crystal, symmetry, experiment, theory, volume [Å³/atom]
Sn2Te3 (tin telluride), R-3m, -, r²SCAN, 33
SrZrO3, Pnma, volume = 13.79 Å³/atom (diffraction), PBE0, 14